Calculated properties

| compound | symmetry | theory | formation energy [eV/atom] | observed |
|---|---|---|---|---|
| YN | P63/mmc | r²SCAN | -1.85 | YN (Fm-3m): formation enthalpy -71 kcal/mol, or -1.54 eV/atom (298 K) |
| alpha-LaS2 | - | rev-vdW-DF2 | -2.01 | LaS2 (phase not stated): formation enthalpy -656 kJ/mol (298 K) |
| Ba2Al9 | Cmcm | r²SCAN | -0.23 | - |
| LiFeIr3Al | P-6 | r²SCAN | -0.34 | - |
| Tl2ZrO3 | Pnma | r²SCAN | -2.16 | - |
| SrBON | R3c | HSE06 | -2.02 | - |
| Ti2Pd2Pt | Cmcm | r²SCAN | -0.79 | - |
| In2Ga2V2O11 | P321 | r²SCAN+rVV10 | -2.15 | - |
| Na5SbO5 | C2/c | r²SCAN | -1.71 | - |
| Co6GeSi | R-3m | r²SCAN | -0.13 | - |
| layered Li2MnO3 | C2/m | r²SCAN+rVV10 | -2.30 | formation enthalpy -1230 kJ/mol (powder, quoted experimental value) |
| Na3MoO4(OH) | Pnma | HSE06 | -1.84 | - |
| MnCrHfO7 | P-3 | r²SCAN+U+rVV10 | -2.30 | - |
| Hg3Sb2O2F12 | R-3m | r²SCAN+rVV10 | -1.97 | - |
| Cu2B2O5 | C2/m | r²SCAN+U+rVV10 | -1.77 | - |
| Sc2HfFe5Co | P-3m1 | r²SCAN | -0.24 | - |
| Sr3La3Zn2RuO12 | Cm | r²SCAN | -2.73 | - |
| AgCu2VO4 | C2/c | r²SCAN | -1.35 | - |
| Sb2SeS2 | Pnma | r²SCAN+rVV10 | -0.22 | - |
| Cu4Mg3MoO8 | R-3m | HSE06 | -1.67 | - |
| HfTaCo3Ga | Cmc21 | r²SCAN | -0.25 | - |
| Ba40RuBi16O15 | I4mm | r²SCAN+rVV10 | -1.81 | - |
| Li7CaCo10Al12 | Amm2 | r²SCAN | -0.34 | - |
| V3Re4N5 | P-6m2 | r²SCAN | -0.71 | - |
| CsNa2Hf6N9 | C2/m | r²SCAN | -1.54 | - |
| HfTe8 | P-31m | r²SCAN+rVV10 | -0.26 | - |
| Sr2CuNi2V3O12 | C2/c | r²SCAN+U | -2.30 | - |
| CoTaN2 | R-3m | r²SCAN | -0.61 | - |
| Sr2Ca2Ge2S3 | R-3m | r²SCAN+rVV10 | -1.83 | - |
| Li3Ga2C3 | P-3m1 | r²SCAN+rVV10 | -0.15 | - |
| (NH4)8(SeO3I)(IO4)7 | P1 | HSE06+D3 | -0.36 | - |
| CaB2C4 | Amm2 | HSE06 | -0.28 | - |